When TaScLi$_2$S$_4$ [P2/m, #10] is calculated with GGA-PBE, the calculated energy gap is 0.0 eV.
When a Ge$_2$N$_2$O(0 1 0) slab [Cmc2$_1$, #36] (thickness t = 8.8 Å) is calculated with LDA, the calculated energy gap is 1.6 eV.
When Sn$_4$Si$_4$C$_5$Ge$_3$ [Pm, #6] is calculated with GGA-PBEsol, the calculated energy gap is 0.0 eV.
When Y$_4$O$_4$TeSe [Cmmm, #65] is calculated with HSE06@PBE, the calculated energy gap is 2.4 eV.
When a slab cut parallel to the (110) plane of GaSb (gallium antimonide) (thickness: approx. 9 Å) is calculated with HSE06@PBE, the calculated energy gap is 1.0 eV.
When a FeMoP(0 1 0) slab [Pnma, #62] (thickness t = 5.5 Å) is calculated with GGA-PBE (remark: doubtful), the calculated energy gap is 0.0 eV.
We ran r²SCAN on a wurtzite magnesium telluride(10$\bar{1}$0) slab (thickness t = 7.9 Å) and found that its calculated energy gap is 3.1 eV. Experiment gives bulk MgTe (β, wurtzite, P63mc) a band gap of 3.49 eV (direct).
We ran LDA on the (001) surface of Ti3O5 [Cmcm] (14.6 Å film) and found that its calculated energy gap is 0.0 eV. In experiments on bulk Ti3O5 (C2/m), the band gap is 0.14 eV.
When a TiAg$_2$BaS$_4$(0 1 0) slab [I222, #23] (thickness t = 3.5 Å) is calculated with LDA, the calculated energy gap is 1.5 eV.
When the (11-20) surface of GeSi3 [R3m] (3.9 Å film, hydrogen-capped) is calculated with HSE06@PBE, the calculated energy gap is 2.9 eV.
When the (001) surface of LuNbO4 [P2/c] (7.8 Å film) is calculated with GGA-PBEsol, the calculated energy gap is 3.5 eV.
We ran LDA on Sn6SiGeO16 [Pmmm] and found that its calculated energy gap is 1.4 eV.
When LaYTa2O8 [P1] is calculated with GW (G0W0 from PBE), the calculated energy gap is 4.3 eV.
We ran HSE03 on an isolated sheet of Sn$_2$ZrSe$_6$ [C2/m, #12] (1L) and found that its calculated energy gap is 0.8 eV.
When the (010) surface of BaAsBr [Cc] (9.8 Å film) is calculated with HSE (remark: doubtful: the cells may differ in a second way, such as a distortion that only some of them made, so their differences needn't come from the stated change), the calculated energy gap is 0.9 eV.
We ran HSE on B$_2$NSb [P3m1, #156] and found that its calculated energy gap is 0.0 eV.